First-principles data

According to hybrid DFT (HSE06), Ge10Si7 (R-3m) has a calculated band gap of 1.6 eV.
At the DFT (r2SCAN) level, Mg2Pt6B (Fm-3m) shows a net moment of 0.0 μB per atom.
According to DFT (r2SCAN), the (01-12) Sr7Nb2O12 surface (R32) has a surface energy of 1.0 J/m².
According to DFT (r2SCAN), the (10-17) Zr6Pd16Si7 surface (R3m) has a surface energy of 1.7 J/m².
According to r²SCAN+rVV10, ZnTiN2 (Pm) has a net moment of 0.0 μB per atom.
At the DD-r²SCANH with spin-orbit coupling level, SnGeI4 (P2/m) shows an excess of the least direct gap over the band gap by DD-r2SCANH of 0.16 eV.
At the DFT (r2SCAN) level, TiVO3 (R-3) shows an energy of formation of -3.0 eV per atom.
At the the study of adsorption in HSE06+D4 (starting from r²SCAN's structures) level, the (10-1) Ni5OF8 surface (C2/m) shows an adsorption energy of CO by HSE06+D4 of -0.79 eV.
At the DFT (r2SCAN) level, CsNa2SrPt6B2 (P6/mmm) (remark: with spin-orbit coupling) shows an energy above competing phases of 58 meV/atom.
According to a learned potential, on slabs that it relaxed and DFT didn't, YTaSb2O7 (C2221) has a mean surface energy of the equilibrium shape, from slabs that a learned potential relaxed and DFT didn't of 0.56 J/m², a share of the equilibrium shape on its main form of face, from slabs that a learned potential relaxed and DFT didn't of 36 %, a flatness of the equilibrium shape, from slabs that a learned potential relaxed and DFT didn't of 1.75, an elongation of the equilibrium shape, from slabs that a learned potential relaxed and DFT didn't of 1.06 and a sphericity of the equilibrium shape, from slabs that a learned potential relaxed and DFT didn't of 0.85.
According to DFT (r2SCAN), the (101) surface of LaCo9Ge4 (I4/mcm) has a surface energy of 1.8 J/m².
At the DFT (r2SCAN) level, Ni8Al2Si (Cmmm) shows a volume of 11 Å³ per atom.
At the DFT (r2SCAN) level, the (0001) Zr2SnC MAX phase surface (remark: on the Zr side of (0001), next to Zr) shows an energy of H2O's fragments side by side in r2SCAN of -4.52 eV.
According to RPBE, the (010) Pr5InAs4 surface (Cmcm) has an adsorption energy of H by RPBE of -0.28 eV.
At the DFT (r2SCAN) level, an isolated Cu solute atom in Ti2AlC MAX phase (P63/mmc) shows a heat of solution of Cu of 0.69 eV, a heat of solution of Cu at saturation of 1.04 eV, a change of volume by one atom of Cu of -2.9 Å³ and an excess of the heat at saturation over that from the element of 0.35 eV.
In experiments on Rb2Mg2W3O12 (P213), the volume is 16.42 Å³/atom (296 K, diffraction). According to DFT (r2SCAN), langbeinite-type Rb2Mg2W3O12 has a volume of 17 Å³ per atom.
At the r²SCAN+U level, V2O5 (P21/c) shows a net moment of 0.0 μB per atom.
At the r²SCAN+U level, monoclinic MnV2O6 shows a shear modulus of 47 GPa and a Young's modulus of 117 GPa.
At the r²SCAN+rVV10 level, ZrSn2S6 (P-31m) shows a volume of 23 Å³ per atom.
According to r²SCAN+rVV10, the (01-14) In2GeTeSe surface (P3m1) (remark: may be polar) has a surface energy of 0.6 J/m².
At the r²SCAN+rVV10 level, Lu2O2Se (P-3m1) shows an energy of formation of -3.4 eV per atom.
According to hybrid DFT (HSE06), In7AlAs8 (C2) has a calculated band gap with spin-orbit coupling of 0.60 eV.
At the learned potential, on a structure that it relaxed and DFT didn't level, the (0001) Pb3Ta2S4 surface (R-3m) shows an adsorption energy of O by a learned potential, on a structure that it relaxed and DFT didn't of 1.63 eV, an adsorption energy of H2O by a learned potential, on a structure that it relaxed and DFT didn't of -0.13 eV and an adsorption energy of O less that of H2O by a learned potential, on a structure that it relaxed and DFT didn't of 1.77 eV.
According to DFT-PBEsol, the (101) Cd3ZnNb4O14 surface (C2) (remark: may be polar) has a surface energy of 1.0 J/m².
According to DFT (r2SCAN), the (101) RbSc3O5 surface (Pnma) has a surface energy of 0.8 J/m².
At the DFT (r2SCAN) level, the (001) Mn2SnN3 surface (Cmc21) shows a surface energy of 1.1 J/m².
At the DFT (r2SCAN) level, GdHfTaO6 (P21/c) shows a net moment of 0.0 μB per atom.
In experiments on K2SnO3 (Pnma), the volume is 17.66 Å³/atom (diffraction). At the r²SCAN+rVV10 level, K2SnO3 (Pnma) shows a volume of 17 Å³ per atom.
According to DFT (r2SCAN), Mn4GeP (Pnma) has a calculated band gap of 0.0 eV.
According to r²SCAN+rVV10, the (010) LiAgF4 surface (C2/c) has a semilocal electron affinity of 7.36 eV and a semilocal ionisation energy of 9.07 eV.
At the DFT (r2SCAN) level, Fe2Pt3Al (C2/m) shows an energy of formation of -0.6 eV per atom.
According to r²SCAN+rVV10, Os2As2TeSe (P21) has a volume of 19 Å³ per atom.